Computed values

## LaAu₃ (space group P6₃/mmc)
r2SCAN+SOC results
V/N: 23 Å³ per atom

## Sn₂CdTe₃ (space group Fmmm)
r2SCAN+SOC results
V/N: 31 Å³ per atom

## TiIrGe (space group P-6m2)
GGA-PBEsol results
V/N: 15 Å³ per atom

## PtAgBi2 (space group P-3m1)
r²SCAN results
V/N: 25 Å³ per atom

## Ru₄Rh₃Ni (space group P-6m2)
r²SCAN results
V/N: 13 Å³ per atom

## Sc₄Rh₈Zn₂InGe (space group C2/m)
PET-OMat-S (machine-learned potential) results
V/N: 16 Å³ per atom

## C4N2H12Cl (space group P21/c)
r²SCAN results
V/N: 9 Å³ per atom
expt.: volume = 8.97 Å³/atom (100 K, diffraction)

## LaNiGe (space group P6₃/mmc)
r2SCAN+rVV10 results
V/N: 21 Å³ per atom

## ZrPdGe (space group Pnma)
r2SCAN+D3(BJ)-ATM results
V/N: 17 Å³ per atom

## TaWGe (space group P-62m)
PET-OMat-S (machine-learned potential) results
V/N: 16 Å³ per atom

## Zr₄N₃O (space group Cmmm)
GGA-PBEsol results
V/N: 12 Å³ per atom

## SrCoO₆At (space group P312)
r²SCAN results
V/N: 14 Å³ per atom

## La₂Pd₂Cu (space group Immm)
GGA-PBEsol results
V/N: 21 Å³ per atom

## NiSi (space group C2/m)
GGA-PBEsol results
V/N: 12 Å³ per atom
expt.: NiSi (Pnma): volume = 12.10 Å³/atom (diffraction)

## PbRuO₃ (space group P6₃mc)
MACE-MPA-0 (machine-learned potential) results
V/N: 16 Å³ per atom

## Ru2TaVO8 (space group Imm2)
HSE results
V/N: 11 Å³ per atom

## Cu₄La₃SbO₄S₂Se₂ (space group I4mm)
r²SCAN results
V/N: 17 Å³ per atom

## V3SnGe5 (space group C2)
GGA-PBEsol results
V/N: 15 Å³ per atom

## ordered NbSe₀.₂₅S₂.₇₅ (space group Pm)
r2SCAN+D3(BJ) results
V/N: 19 Å³ per atom

## VWAsP (space group Pmn21)
r²SCAN results
V/N: 15 Å³ per atom

## LaCuO3 (space group Ama2)
HSE results
V/N: 14 Å³ per atom
expt.: LaCuO3 (P4/mmm): volume = 11.59 Å³/atom (diffraction)

## Mn4GaAl5 (space group C2/m)
SevenNet-l3i5 (machine-learned potential) results
V/N: 15 Å³ per atom

## K₂MnHgCl₆ (space group P-1)
PET-OMat-S (machine-learned potential) results
remark: not the ground state
V/N: 27 Å³ per atom

## Sr₂Zr₃O₈ (space group C2/m)
r2SCAN+D3(BJ) results
V/N: 15 Å³ per atom